Compound, Symmetry, System, Method, Volume per atom [A^3/atom], measured
TlMgSbBr₆, P312, -, PET-OMat-S (machine-learned potential), 36.7, -
TaRuAgAl, F-43m, -, MACE-MPA-0 (machine-learned potential), 15.8, -
LaNa₃S₃, R-3, -, PET-OMAD-S (machine-learned potential), 25.4, -
TaMoN, P4/nmm, -, BEEF-vdW, 12.6, volume = 12.34 Å³/atom (diffraction)
TiCo₂Ge, P4/mmm, -, r2SCAN, 12.3, -
SbNS₂F₆, C2/m, under an applied pressure of 1 GPa, HSE06+D3, 16.5, -
CaInSbSe, R3m, -, SevenNet-l3i5 (machine-learned potential), 36.1, -
VNi2Al, P4/mmm, -, r2SCAN, 11.7, -
Ta₂Nb₂MoP₅, P-6m2, -, PBEsol, 15.2, -
HfTi₄MoSi₄, P4/m, uniaxial strain ∥ [110]: +1.2%, PBEsol, 15.1, -
HfSnPt₂S₈, C2/m, -, PET-OMAD-S+D3(BJ) (machine-learned potential), 19.6, -
Au₃VS₃Te, R3m, -, HSE06, 26.3, -
Cd₂InVAs₄, I-4, -, PET-OMat-S (machine-learned potential), 27.3, -
Pb₃SeTe₂, I4/mmm, under an applied pressure of 3 GPa, r2SCAN, 31.3, -
Na₄BaAs₂, R-3m, +3% isotropic strain within the (10-10) plane, PBEsol, 27.8, -
KH₂PO₃Se, Cm, -, r2SCAN, 14.8, -
NbMoSe4, R3m, at 2 GPa, r2SCAN+D3(BJ), 20.3, -
Ti₂ZnGa, P4/mmm, +3.6% isotropic strain within the (001) plane, AM05, 15.3, -
silver aluminium sulfide, Pna2₁, uniaxial strain ∥ [001]: +1.5%, PBEsol, 20.8, unstrained AgAlS2 (P3m1): volume = 18.14 Å³/atom (diffraction)
CdPbSeTe, P4/nmm, under an applied pressure of 3 GPa, MACE-MPA-0 (machine-learned potential), 28.5, -
CdAg3, Pm-3m, -, HSE06, 18.4, -
ZnNbVO6, Cm, -, HSE06, 11.7, -
Sc3Ru2Pt, P4/mmm, -, PBEsol, 16.3, -
MgIrRuCoC, Pmmm, -, LDA, 12.0, -